DFT results

According to SevenNet-0+D3(BJ) (machine-learned potential), orthorhombic C2H6O2S in Cmcm has a volume of 8.7 Å³/atom. When it is measured, the volume is 9.22 Å³/atom (4 K, diffraction).
At the DFT (r2SCAN) level, tetragonal Sr2TaNbN2O4 in I4 shows a volume of 13.3 Å³/atom.
At the DFT (PBEsol) level, B2 TiRu in Pm-3m (uniaxial strain ε = +0.75% along [111]) shows a volume of 14.1 Å³/atom. Experimentally, unstrained TiRu (Pm-3m) has a volume of 14.47 Å³/atom (diffraction).
According to r2SCAN+D3(BJ)-ATM, tetragonal Sn2ZrO4 in P42/mbc has a volume of 17.2 Å³/atom.
According to DFT (PBEsol), KCuC2N2 in R-3m (remark: doubtful: two programs disagree under PBEsol) has a volume of 22.2 Å³/atom.
According to PET-OMat-S+D3(BJ) (machine-learned potential), HfSn2SSe5 in P3m1 (-0.75% uniaxial strain along [1-100]) has a volume of 24.8 Å³/atom.
According to r2SCAN+D3(BJ), triclinic C6H14CuN4O12 in P-1 has a volume of 8.7 Å³/atom. As measured, it has a volume of 9.05 Å³/atom (148 K, diffraction).
At the N12 level, rhombohedral Ta7Au6 in R-3m shows a volume of 17.5 Å³/atom.
According to CHGNet 0.3.0 (machine-learned potential), rhombohedral TiV3C3 in R3m has a volume of 10.3 Å³/atom.
According to BEEF-vdW, monoclinic Sn2CdTe3 in C2/c has a volume of 32.6 Å³/atom.
According to PET-OMat-S (machine-learned potential), tetragonal KAgTlAlS4 in I-4 has a volume of 27.0 Å³/atom.
At the DFT (r2SCAN) level, monoclinic SrCaSnPbTe4 in P2/m (uniaxial strain ε = +1% along [010]) shows a volume of 34.9 Å³/atom.